{"compound": "tin telluride SnTe", "space_group": "Pnma", "method": "HSE06", "calculated minimum direct band gap [eV]": 0.93, "calculated electronic band gap Eg with SOC included [eV]": 0.37, "expt.": "SnTe (NaCl type, Fm-3m): band gap = 0.18 eV (300 K); SnTe (rock salt, Fm-3m): band gap = 0.18 eV"}
{"compound": "intermetallic Hf₂TaW₃(112̄0) surface", "space_group": "P6₃/mmc", "method": "r2SCAN", "work function φ [eV]": 3.87}